tetragonal NaLaZr2O6 in P4/mmm, pressurized to 8 GPa by DFT-PBE → lattice constant a 4.041 Å, c-axis length 8.269 Å, D_calc 5.416 g cm⁻³, mean nearest-neighbour distance 2.193 Å, minimum distance from La to its nearest neighbors 2.703 Å, longest La bond length in the first coordination shell 2.857 Å
wurtzite gallium(III) phosphide in P6_3mc, (0001) plane strained biaxially by +1.5%, remaining dimensions unchanged by DFT-PBEsol → m_e* 0.17 mₑ [expt.: GaP (F-43m): electron mass = 0.25 m_e (n-type, cyclotron mass, B along [100], pulsed-field cyclotron resonance)]
OI-hafnium dioxide by DFT-PBEsol → mean atomic volume 11.3 A^3/atom [expt.: volume = 11.04 Å³/atom (diffraction)]
hexagonal HfMo2N3 in P6_3/mmc by DFT-r2SCAN → N(E) within ~0.4 eV of E_F 0.315 states/eV per atom
monoclinic Si6Ge5Sn in Cm by GLLB-SC → hole effective mass (harmonic mean over directions) 0.134 mₑ
triclinic HfZr3O8 in P1, uniaxially strained by +1.5% along [001] by DFT-PBE → longest Hf bond length in the first coordination shell 2.286 Å, average strain perpendicular to the loading direction -0.371 %
GaAlP2 in Cm, Cm order with 56% unlike pairs by DFT-PBEsol → mean atomic volume 20.3 A^3/atom
monoclinic Ti5HfCN5 in Cm, uniaxially strained by -0.5% along [100] by DFT-PBE → longest Hf bond length in the first coordination shell 2.205 Å, average strain perpendicular to the loading direction 0.090 %
orthorhombic YHfCoNi in Pmc2_1 by DFT-PBE → N(E) within ~0.2 eV of E_F 0.772 states/eV per atom
triclinic H2TeO3 in P1, pressurized to 5 GPa by DFT-r2SCAN → hole effective mass (harmonic mean over directions) 2.087 mₑ
orthorhombic TiTaSiGe in Pmm2, (010) biaxial strain, ε = -1.6% by DFT-PBEsol → mean atomic volume 15.2 A^3/atom
monoclinic Ge2ZrTiO8 in P2 by DFT-r2SCAN → minimum distance from Ge to its nearest neighbors 1.865 Å, longest Ge bond length in the first coordination shell 1.990 Å
orthorhombic BaHg2SnSe4 in I222 by DFT-PBE → D_calc 6.543 g cm⁻³, mean nearest-neighbour distance 2.737 Å, lattice constant a 6.994 Å, unit cell dimension b 8.391 Å, c-axis length 8.416 Å, mean distance d_avg of the 2 nearest atoms from the Hg site 2.777 Å
monoclinic tantalum(V) oxybromide (TaOBr3) in C2/m by r2SCAN+D3(BJ) → mean atomic volume 24.7 A^3/atom
SrPt2 in Fd-3m, on the lattice of BaPt2 by DFT-PBEsol → B_0 105 GPa
monoclinic SnSi5C6 in Cm, (001) biaxial strain, ε = -1.2% by GFN1-xTB (tight binding) → mean atomic volume 11.4 A^3/atom
hexagonal CuY3S3TeSe in P-6 by PET-OMAD-S (machine-learned potential) (remark: without LO-TO splitting) → highest-frequency Γ mode without LO–TO splitting 359 cm^-1
HfZr in P-6m2, at 3 GPa by r2SCAN+SOC → N(E) within ~0.2 eV of E_F 0.744 states/eV per atom, mean Fermi velocity ⟨v_F⟩ 3.569 10⁵ m/s
Sc2Hf3C4N in R3m by PW91 → N(E) within ~0.2 eV of E_F 0.266 states/eV per atom
monoclinic MoCrO5S in Pm, (001) biaxial strain, ε = -1% by PBE+D3(BJ) → mean atomic volume 16.9 A^3/atom
tin(IV) sulfide (SnS2), 2D sheet, isotropic in-plane strain of +2% by DFT-PBEsol → CBM depth below vacuum 5.31 eV
Al4AsPS3 in P-6m2 by DFT-PBE → formation energy from the elements -0.44 eV/atom
tetragonal strontium iron niobate (Sr2FeNbO6) in P4/mmm by DFT-PBE → formation energy from the elements -2.51 eV/atom
tetragonal HfTiVN3 in I4mm, (001) biaxial strain, ε = +2.4% by DFT-PBEsol → lattice constant a 3.105 Å, c-axis length 12.78 Å, D_calc 8.608 g cm⁻³, mean nearest-neighbour distance 2.050 Å, minimum distance from Ti to its nearest neighbors 1.982 Å, longest Ti bond length in the first coordination shell 2.255 Å
hexagonal FePtAs in P-62m, (0001) biaxial strain, ε = -2.4% by DFT-PBE → magnetic moment 0.88 μ_B/atom
rhombohedral ZrWSiN in R3m by WC → formation energy from the elements -0.65 eV/atom
monoclinic In2Ga3Al3N8 in Pm, (100) biaxial strain, ε = -1% by DFT-PBEsol → calculated E_g (direct) 1.441 eV
monoclinic InAlB2Sb4 in Cm, (001) biaxial strain, ε = -1% by DFT-PBEsol → N(E) within ~0.2 eV of E_F 0.133 states/eV per atom, strain-induced change in total energy 1.794 meV atom⁻¹, mean biaxial stress (tension positive) -1.198 GPa
tetragonal Al2AsSb in P-4m2, (001) biaxial strain, ε = +1% by SevenNet-l3i5 (machine-learned potential) → strain-induced change in total energy 1.208 meV atom⁻¹, mean biaxial stress (tension positive) 0.703 GPa
zirconium(IV) sulfide (ZrS2), 2D sheet, isotropic in-plane strain of +0.75% by DFT-PBEsol (remark: without LO-TO splitting) → highest-frequency Γ mode without LO–TO splitting 337 cm^-1
Ga3AlAs4 in P1, Cm order with 42% unlike pairs by GFN1-xTB (tight binding) → energy relative to the ordered Pm structure -0.107 meV atom⁻¹
GeSe2 in Ibam, on the lattice of SiSe2 by GLLB-SC → calculated E_g (direct) 1.525 eV [expt.: unstrained GeSe2 (P21/c): band gap = 2.5 eV (crystalline)]